Simulation summary

Q: What does DFT (PBEsol) give for Na4BaAs2 (R-3m)?
A: The bulk modulus B is 28 GPa.

Task: estimate the DFT (PBEsol) result for Y2CoRh2Ge (C2/m).
Answer: enthalpy of formation -0.7 eV/atom

Q: What does PET-MAD-S 1.6 (machine-learned potential) give for orthorhombic In6P3As2Sb (No. 25) (remark: without LO-TO splitting)?
A: The highest Γ-point phonon frequency is 313 cm^-1.

Q: What does r2SCAN+D3(BJ)-ATM give for monoclinic Cs2HOCl (No. 11) (fixed Rb2HOCl cell)?
A: The theoretical bandgap energy is 4.4 eV.

Q: What does DFT (r2SCAN) give for tetragonal La2O2ClI (No. 99)?
A: The enthalpy of formation is -3.4 eV/atom.

Task: estimate the DFT (PBEsol) result for triclinic BeMgCsCl5 (No. 1).
Answer: cell volume per atom 29 A^3/atom

Q: What does HSE03 give for tetragonal PtBaCs2O4 (No. 119)?
A: The lowest optical phonon frequency at Γ (imaginary shown as negative) is -106.6 cm^-1.

Q: What does evGW@r2SCAN give for monoclinic H2CdO2 (No. 8) ((001) in-plane biaxial strain of +3%, no out-of-plane cell relaxation)?
A: The theoretical bandgap energy is 4.5 eV.
Experimentally, H2CdO2 (P-3m1) has a band gap of 4.45 eV (nanostructure, 40 nm, optical absorption).

Q: What does DFT (r2SCAN) give for trigonal V5Ti (No. 164)?
A: The theoretical density is 6.048 g/cm3, the average distance from each atom to its closest neighbor is 2.578 Å, the lattice parameter a is 4.232 Å, the c lattice constant is 5.356 Å and the mean Ti-site bond distance (CN = 8) is 2.653 Å.

Task: estimate the DFT-LDA result for cubic Cr2WTi (No. 225) (remark: without LO-TO splitting).
Answer: highest Γ-point phonon frequency 318 cm^-1

Q: What does PET-MAD-S 1.6 (machine-learned potential) give for wurtzite aluminium antimonide?
A: The total energy per atom referenced to the zinc-blende (B3) structure is 8.74 meV atom⁻¹.

Q: What does HISS give for hexagonal AgHf4N2S (No. 187)?
A: The N(E) within ~0.2 eV of EF is 0.294 states/eV per atom.